Simulation summary

compound & space group & case & functional & remark & result & experiment \\
\hline
YSc$_2$N$_3$ & I4/mmm & - & PET-OMat-S (machine-learned potential) & - & cell volume per atom 12.7 Å^3/atom & - \\
MoSeTe & - & sheet, +1.5% uniaxial strain in its plane, at right angles to a shortest lattice vector & revPBE & doubtful & hole effective mass (harmonic mean over directions) 0.790 m0 & - \\
Ge3Si & P3m1 & - & DFT-PBEsol & without LO-TO splitting & highest phonon wavenumber at q = 0 (without LO–TO splitting) 398 1/cm & - \\
V$_6$CN$_2$ & P312 & - & SevenNet-0 (machine-learned potential) & - & formation energy per atom -0.85 eV per atom & - \\
tetragonal PbTiO$_3$ & - & - & DFT-PBEsol & doubtful & static relative permittivity 77.8 & static permittivity = 200 (ceramic, approximate) \\
KAs$_2$ & Fd$\bar{3}$m & - & WC & doubtful & density of states within about 0.2 eV of the Fermi energy 0.770 states/eV per atom & - \\
ScInSi$_2$O$_7$ & C2 & at 3 GPa & DFT-PBEsol & - & electron effective mass m* 0.52 m0 & - \\
MgSiAs$_2$O$_8$ & Amm2 & - & DFT (r2SCAN) & doubtful & hole effective mass (harmonic mean over directions) 2.946 m0 & - \\
cubic perovskite LaTiO$_3$ & - & - & WC & - & cell volume per atom 12.0 Å^3/atom & volume = 12.05 Å³/atom (diffraction) \\
CsRbH2 & P4/mmm & - & PET-OMAD-S (machine-learned potential) & - & Hill-averaged shear modulus G$_H$ 8.03 GPa; E$_{Hill}$ 20.01 GPa; elastic tensor component C$_{11}$ 22.93 GPa; elastic tensor component C$_{12}$ 10.67 GPa; elastic tensor component C$_{13}$ 5.60 GPa; elastic tensor component C$_{33}$ 28.59 GPa & - \\
MgInAlO4 & R3m & +1% uniaxial strain along [1-100] & PBE+rVV10L & - & calculated VBM–CBM gap 2.39 eV & - \\
Li$_2$SnBr$_4$Cl$_2$ & I4/mmm & - & MACE-MPA-0 (machine-learned potential) & without LO-TO splitting & highest phonon wavenumber at q = 0 (without LO–TO splitting) 304 1/cm & - \\
Na$_4$CuMnF$_8$ & P4/mmm & - & PBE+U & - & cell volume per atom 14.4 Å^3/atom & - \\
B2 CuPd & - & - & DFT (r2SCAN) & - & cell volume per atom 13.4 Å^3/atom & volume = 13.34 Å³/atom (diffraction) \\
BiVC$_2$ & P6$_3$mc & -1.2% biaxial strain in the (0001) plane & r2SCAN+rVV10 & doubtful: the gap is so narrow that the bands may be crossed or inverted & calculated VBM–CBM gap 0.12 eV & - \\
Au$_2$In & P6$_3$/mmc & - & PET-OMAD-S (machine-learned potential) & - & cell volume per atom 18.7 Å^3/atom & - \\
CdAlS2F & P4/mmm & - & revPBE & - & formation energy per atom -1.09 eV per atom & - \\
MoV$_{2}$TaCN$_{3}$ & P3m1 & -2.4% biaxial strain in the (0001) plane & MACE-MPA-0 (machine-learned potential) & - & E$_{strained}$ − E$_{unstrained}$ 22.93 meV/atom; average of the two in-plane principal stresses (tension taken as positive) -16.21 GPa & - \\
GeSiO$_4$ & R$\bar{3}$m & - & DFT-PBE & - & lattice parameter a 5.462 Å; lattice constant c 26.76 Å; crystal density 2.373 g/cm^3; average distance from each atom to its closest neighbor 1.644 Å & - \\
Cu$_6$CTe & P$\bar{6}$m2 & - & PBE+rVV10L & doubtful: it includes the strain energy of another functional's geometry & formation energy per atom 0.63 eV per atom & - \\
CaZrO3 & Cm & -2.4% biaxial strain in the (010) plane, other dimensions held & DFT (r2SCAN) & - & electron effective mass m* 1.20 m0 & - \\
Hf$_2$ZrTiO$_8$ & Pm & +3% biaxial strain in the (010) plane & DFT-PBEsol & - & calculated VBM–CBM gap 2.89 eV & - \\
InB$_2$N$_3$ & P$\bar{6}$m2 & on the lattice of GaB2N3 & r2SCAN+D3(BJ) & - & calculated VBM–CBM gap 0.00 eV & - \\
SnO$_2$ & C222$_1$ & - & MS2 & - & electron effective mass m* 0.46 m0 & SnO2 (P42/mnm): electron mass = 0.3 m_e (density-of-states) \\
In$_2$NAs & R3m & +3% biaxial strain in the (11-20) plane & DFT-PBE & - & cell volume per atom 23.0 Å^3/atom & - \\
WMoN$_2$ & Pmc2$_1$ & +3% biaxial strain in the (100) plane, other dimensions held & DFT (r2SCAN) & - & density of states within about 0.2 eV of the Fermi energy 0.368 states/eV per atom; E$_{strained}$ − E$_{unstrained}$ 47.73 meV/atom; average of the two in-plane principal stresses (tension taken as positive) 23.35 GPa & - \\
CSi$_2$O$_6$ & C2 & - & DFT (r2SCAN) & doubtful: it includes the strain energy of another functional's geometry & formation energy per atom -2.33 eV per atom & - \\
CoSO$_4$ & Cmcm & - & DFT (r2SCAN) & - & cell volume per atom 11.0 Å^3/atom & CoSO4 (Pnma): volume = 11.45 Å³/atom (diffraction) \\
Pd3Au3Sn2 & R-3m & - & DFT-PBE & - & formation energy per atom -0.24 eV per atom & - \\
YRh3C & Pm-3m & -1.5% uniaxial strain along [111] & r2SCAN+D3(BJ) & - & cell volume per atom 14.1 Å^3/atom & - \\
PbSO$_4$ & Pmn2$_1$ & - & SevenNet-l3i5 (machine-learned potential) & without LO-TO splitting & highest phonon wavenumber at q = 0 (without LO–TO splitting) 1046 1/cm & PbSO4 (Pnma): highest zone-centre phonon = 1157 cm⁻¹ (Raman) \\
WMoSe$_6$ & P4/mmm & - & PET-OMAD-S (machine-learned potential) & - & min. optical phonon freq. at Γ (imag. as negative) -72.07 1/cm & - \\